Calculated properties

Within r²SCAN, Co2Fe3 [No. 123] (remark: metallic, and in good metals electrons carry most of the heat) is found to have a ratio of bulk to shear moduli (K/G) of 1.84, a longitudinal sound velocity of 6.40 km s⁻¹, a v_t of 3.60 km s⁻¹, a Debye velocity of 4.00 km s⁻¹, a characteristic Debye temperature Θ of 528 K and a minimum lattice thermal conductivity κ_min of 1.5 W/m·K. LiCs2Cl3 [No. 15] was studied in r2SCAN+rVV10, where its effective electron mass in the b direction equals 0.41 m_e, its electron effective mass at 3° from the normal to the bc plane equals 0.42 m_e and its electron effective mass m_e* at 3° from c equals 0.47 m_e. Zr2TcPd [Fm-3m] was studied in r²SCAN, where its density of states at the Fermi level equals 0.74 per eV per atom. Within r²SCAN, GeP4 [No. 14] is found to have an optical reflectivity R at 450 nm of 46 %, an optical reflectivity R at 550 nm of 49 %, an optical reflectivity R at 633 nm of 50 % and an optical reflectivity R at 650 nm of 49 %. Within r²SCAN, CuRu5Y6 [No. 65] is found to have an imaginary part of the interband dielectric function at 0.5 eV of 80, an imaginary part of the interband dielectric function at 0.75 eV of 36, an imaginary part of the interband dielectric function at 1 eV of 31, an imaginary part of the interband dielectric function at 1.25 eV of 21, an imaginary part of the interband dielectric function at 1.5 eV of 17 and an imaginary part of the interband dielectric function at 2 eV of 13. ordered BaAu3In0.5Ga0.5 [No. 12] was studied in r²SCAN, where its imaginary part of the interband dielectric function at 0.5 eV equals 77, its imaginary part of the interband dielectric function at 0.75 eV equals 47, its imaginary part of the interband dielectric function at 1 eV equals 47, its imaginary part of the interband dielectric function at 1.25 eV equals 26, its imaginary part of the interband dielectric function at 1.5 eV equals 20 and its imaginary part of the interband dielectric function at 2 eV equals 15. silicon [No. 8] was studied in r²SCAN, where its m_e* (DOS) equals 0.61 m_e, its CB effective density of states at room temperature equals 1.2e+19 per cm³, its energy separation to the next conduction band equals 0.51 eV, its hole eff. mass equals 0.48 m_e, its m_dh* equals 0.84 m_e and its VB effective density of states at room temperature equals 1.9e+19 per cm³. As measured, Si (Fd-3m) has a hole mass of 0.54 m_e. Within r²SCAN, Sn2Ag2Ba [No. 139] is found to have a ρλ along the worst axis of 19.1 ×10⁻¹⁶ Ω m². Within r²SCAN, Y6N5 [No. 12] is found to have an incompressibility of 138 GPa. Within r²SCAN, MgBa2 [No. 123] is found to have a spectral width of the indefinite-permittivity range of 0.00 eV and a mean interband ε″ (800–2500 nm) of 25. EuCd2As2 [P-3m1] was studied in r2SCAN+rVV10, where its shear modulus G equals 32.6 GPa, its Young's modulus E equals 82.2 GPa, its negative ratio of transverse to axial strain equals 0.26, its calculated density equals 7.10 g/cm3, its hydrostatic bulk modulus equals 56.8 GPa and its Ranganathan–Ostoja-Starzewski anisotropy index equals 0.14. In experiments on EuCd2As2 (P-3m1), the bulk modulus is 60 GPa (powder, room-temperature synchrotron XRD in neon to 34.6 GPa). Li2B2Se5 [No. 15] was studied in r2SCAN shifted to the HSE06 gap, where its principal refractive index at 589 nm (30° from a) equals 2.47, its index of refraction at 589 nm for light polarized 50° from the c-axis equals 2.83 and its index of refraction along b at a wavelength of 589 nm equals 2.87. AlNiSi [No. 62] was studied in r²SCAN, where its absolute value of eQV_zz/h at the aluminum nucleus equals 1.81 MHz, its max. NQR freq. (Al) equals 0.481 MHz, its silicon electric field gradient (V_zz) equals -1.00 ×10²¹ V/m² and its asymmetry parameter of the electric field gradient at Si equals 0.54. AgNaAs2O6 [No. 15] was studied in r2SCAN shifted to the HSE06 gap, where its index of refraction at 589 nm for light polarized 6° from the c-axis equals 1.78, its index of refraction along b at a wavelength of 589 nm equals 1.81 and its n(589 nm) nearly ⊥ bc equals 1.84. Within r²SCAN, Sc8C3OS3 [No. 166] is found to have a carbon electric field gradient (V_zz) of -0.31 ×10²¹ V/m², an asymmetry parameter of the electric field gradient at C of 0.95, an oxygen electric field gradient (V_zz) of -0.43 ×10²¹ V/m², an asymmetry parameter of the electric field gradient at O of 0.00, an absolute value of eQV_zz/h at the oxygen nucleus of 0.269 MHz and a max. NQR freq. (O) of 0.081 MHz. Within r2SCAN+U, SnCrF4 [No. 109] is found to have an average partial charge on chromium by Bader partitioning of 1.63 e, an average partial charge on tin by Bader partitioning of 1.66 e and an average partial charge on fluorine by Bader partitioning of -0.82 e.